Calculated properties

crystal & space group & case & method & result & measured \\
\hline
CdI2-type VBr2 & - & - & r2SCAN & ρ 4.36 g/cm³; formation energy with respect to competing phases -184 meV per atom; crystal binding energy relative to isolated atoms 3.74 eV atom⁻¹ & density = 4.58 g/cm³ (hexagonal), cohesive energy = 3.81 eV per atom (heats of formation) \\
HfHg3 intermetallic & Pm-3m, No. 221 & - & r2SCAN & ΔEf 0.03 eV atom⁻¹ & - \\
sodium iron oxide NaFe5O8 & R3m, No. 160 & - & r²SCAN+U & ΔEf -1.70 eV atom⁻¹ & - \\
HgTh2N2S2 & C2/m, No. 12 & - & r²SCAN+rVV10 & ρ 8.79 g/cm³; crystal binding energy relative to isolated atoms 5.85 eV atom⁻¹ & - \\
CdCl2-type CoCl2 & - & - & r²SCAN+U & ΔEf -1.07 eV atom⁻¹ & formation enthalpy = -76.9 kcal/mol (298 K) \\
molybdenum chloride MoCl3 & P-31m, No. 162 & - & r²SCAN+U & ρ 3.16 g/cm³ & MoCl3 (phase not stated): density = 3.74 g/cm³ \\
BaSrSn & Pnma & - & HSE06 & ΔEf -0.73 eV atom⁻¹ & - \\
BaZnSiS4 & I222, No. 23 & - & HSE06 & calculated bandgap energy 3.95 eV & - \\
Ca2FeNbO6 & R3 & - & r²SCAN+U & maximum atomic magnetic moment μ_max 3.95 Bohr magnetons; saturation magnetization 0.00 T; magnetic energy difference ΔE = E_other − EFM (lowest-energy other order) -1 meV per magnetic atom & - \\
AcIr2 & Fd-3m & - & r2SCAN & modulus of elasticity in shear 61 GPa; Young's modulus (Y) 163 GPa & - \\
B2 YTl & - & - & r2SCAN & modulus of elasticity in shear 20.8 GPa; Young's modulus (Y) 56 GPa & - \\
Na2O & P4/nmm & - & HSE06 & calculated bandgap energy 3.25 eV & - \\
lithium tungsten sulfide LiWS2 & P-1, No. 2 & ISPIN = 1 & r2SCAN & ρ 6.77 g/cm³; crystal binding energy relative to isolated atoms 4.83 eV atom⁻¹ & - \\
BeCO3 & Pma2, No. 28 & - & r²SCAN0 & ΔEf -2.09 eV atom⁻¹ & BeCO3 (phase not stated): formation enthalpy = -234.6 kcal/mol (298 K) \\
sodium copper beryllium oxide NaCuBe2O4 & C2/m, No. 12 & - & r²SCAN+rVV10 & mean atomic volume 9.9 Å3/atom & - \\
CaMgCo2Ni2 intermetallic & Imm2, No. 44 & - & r2SCAN & ΔEf -0.02 eV atom⁻¹ & - \\
tin oxide SnO & I41/a, No. 88 & - & PBE & mean atomic volume 22.1 Å3/atom & SnO (P4/nmm): volume = 17.48 Å³/atom (diffraction) \\
calcium ruthenium boride Ca3Ru6B5 & P-6m2, No. 187 & - & r2SCAN & ΔEf -0.31 eV atom⁻¹ & - \\
Ba2GeP4 & I-42d, No. 122 & - & r2SCAN & calculated bandgap energy 0.97 eV & - \\
Zr6Pd2Pt intermetallic & I4/mcm, No. 140 & - & r2SCAN & magnetization M 0.00 μB/atom & - \\
KTlSe2 & I-4m2 & - & r²SCAN+rVV10 & ρ 5.56 g/cm³; formation energy with respect to competing phases 46 meV per atom; crystal binding energy relative to isolated atoms 2.93 eV atom⁻¹ & - \\
barium thorium oxide BaThO3 & Pnma, No. 62 & - & r2SCAN & ρ 7.58 g/cm³; formation energy with respect to competing phases 10 meV per atom; crystal binding energy relative to isolated atoms 6.93 eV atom⁻¹ & BaThO3 (phase not stated): density = 7.66 g/cm³ (given as specific gravity) \\
Mo2CF2 & P-3m1, No. 164 & - & r²SCAN+rVV10 & ΔEf -1.23 eV atom⁻¹ & - \\
CuGaI2Br2 & P-4 & - & r²SCAN+rVV10 & ΔEf -0.60 eV atom⁻¹ & - \\